Within DFT (PBE), a two-dimensional crystal of PbSnO₂ (+2% uniaxial strain in its plane, at right angles to a shortest lattice vector) is found to have a VBM depth below vacuum of 4.63 eV.
Within PBE+D3, rhombohedral double perovskite Ba₂BiSbO₆ is found to have a mean atomic volume of 16.5 Å3/atom. Experiment gives it a volume of 15.66 Å³/atom (diffraction).
tetragonal TiVFe₂ [P4/mmm, #123] (+2.4% uniaxial strain along [001]) was studied in DFT (PBEsol), where its average strain perpendicular to the loading direction equals -0.776 %.
hexagonal ScAuGe [P6₃mc, #186] (+2% biaxial strain in the (11-20) plane) was studied in DFT (r2SCAN), where its mean atomic volume equals 19.1 Å3/atom. Measurements on unstrained ScAuGe (P63mc) find a volume of 18.34 Å³/atom (diffraction).
Within DFT (PBEsol), tetragonal KScN₂I₂ [P4/mbm, #127] is found to have a D(E) averaged from about 0.4 eV below to about 0.4 eV above EF of 0.387 states/eV per atom.
rhombohedral K₄ZnP₂ [R3̄m, #166] (+3% biaxial strain in the (0001) plane) was studied in DFT (PBEsol), where its mean atomic volume equals 34.9 Å3/atom. Measurements on unstrained K4ZnP2 (R-3m) find a volume of 34.53 Å³/atom (diffraction).
Within DFT (PBE), Mg2HgS2Se [Cm] is found to have a ΔHf of -0.94 eV/atom.
Within DFT (PBE), Pb2ZrSnO6 [R3m] (+0.8% biaxial strain in the (0001) plane) is found to have a computed band gap of 3.00 eV.
rhombohedral ScInO₃ [R32, #155] (+2% biaxial strain in the (0001) plane) was studied in DFT (r2SCAN), where its strain perpendicular to the (0001) plane equals -1.920 %.
cubic V₄CN₃ [Pm3̄m, #221] was studied in GFN1-xTB (tight binding), where its lowest zone-center optical phonon frequency (negative if imaginary) equals 123.8 1/cm.
Within PBE0, rhombohedral ScHO₂ [R3̄m, #166] is found to have a computed minimum vertical band gap of 7.015 eV.
Within HSE06@PBE, In2Ga6TeSe7 [P3m1] is found to have a computed minimum vertical band gap of 1.013 eV.
Sb3GaAs4 [P3m1] (at 1 GPa) was studied in DFT (PBEsol), where its mean atomic volume equals 27.8 Å3/atom.
Within GW (G0W0 from PBE), hexagonal WS₂ [P6₃/mmc, #194] (+1% uniaxial strain along [11-20]) is found to have a computed band gap of 1.36 eV. When unstrained WS2 (P63/mmc) is measured, the band gap is 1.4 eV (bulk, indirect).
hexagonal La₄CdOS₆ [P6₃mc, #186] was studied in DFT (PBE), where its theoretical density equals 5.308 g/cm3, its mean NN distance equals 2.595 Å, its lattice parameter along the a axis equals 9.537 Å, its lattice parameter c equals 6.960 Å and its avg. NN distance at the Cd site (3 neighbors) equals 2.658 Å.
Within SevenNet-l3i5+D3(BJ) (machine-learned potential), trigonal Cd₃Sn₃SSe₅ [P3m1, #156] (remark: without LO-TO splitting) is found to have a maximum zone-center phonon frequency (no LO-TO splitting) of 233 1/cm.